Computed values

- MgZnO2 in Cmmm: LDA volume per atom 12.1 A^3/atom
- Ge2ZrTiO8 in I-4: PBEsol volume per atom 9.9 A^3/atom
- vanadium diantimonide in I4/mcm: PBEsol volume per atom 19.5 A^3/atom; vs observed: volume = 20.18 Å³/atom (293 K, diffraction)
- CdZnO2 in P-4m2: MACE-MPA-0 (machine-learned potential) volume per atom 14.5 A^3/atom
- Ni2In3 in P-3m1: PBE volume per atom 18.3 A^3/atom; vs observed: volume = 17.65 Å³/atom (diffraction)
- SnGeSe2 in Pmc2_1: rev-vdW-DF2 volume per atom 25.3 A^3/atom
- TiVO4 in P2_1: PBEsol volume per atom 11.0 A^3/atom
- Rb2Pd3Se4 in Fddd: PET-OMAD-S (machine-learned potential) volume per atom 26.4 A^3/atom
- MnCoO2 in P-3m1: PBEsol volume per atom 8.7 A^3/atom
- GeC3Si4O16 in C2: PBE volume per atom 11.7 A^3/atom
- CsRbSnI6 in F-43m: PBEsol volume per atom 42.2 A^3/atom
- B1 yttrium(III) nitride: LDA volume per atom 14.0 A^3/atom; vs observed: volume = 14.65 Å³/atom (diffraction)